Calculated properties

Compound & Symmetry & System & Theory & Remark & Result & observed \\
\hline
cubic InFeIr2 & Fm-3m & - & DFT-r2SCAN & - & volume 15.3 Å³ per atom & - \\
monoclinic Rb2LaBiSe4 & P2/m & at 1 GPa & DFT-r2SCAN & doubtful & mean electron effective mass 0.35 electron masses & - \\
tetragonal ScNbMnFe & P4_2/mmc & +4.5% biaxial strain in the (001) plane, other dimensions held & PBEsol+SOC & - & net magnetic moment 0.17 μB per atom & - \\
orthorhombic MgGa2Te4 & Aem2 & - & AM05 & doubtful: it includes the strain energy of another functional's geometry & energy relative to the I-42m order -10.10 meV/atom & - \\
hexagonal KS & P6_3/mmc & started as NiAs type & DFT-PBEsol & - & formation energy -0.36 eV per atom & K2S2 (P-62m): formation enthalpy = -432.2 kJ/mol (298 K) \\
monoclinic Cs2UO2Cl4 & C2/m & - & DFT-r2SCAN & - & volume 29.7 Å³ per atom & volume = 29.24 Å³/atom (diffraction) \\
SbH3 & Ama2 & - & PET-OMat-S+D3(BJ) (machine-learned potential) & - & volume 16.3 Å³ per atom & - \\
CS2 & P42/mnm & - & evGW0@r2SCAN & - & theoretical smallest direct gap 6.418 eV & - \\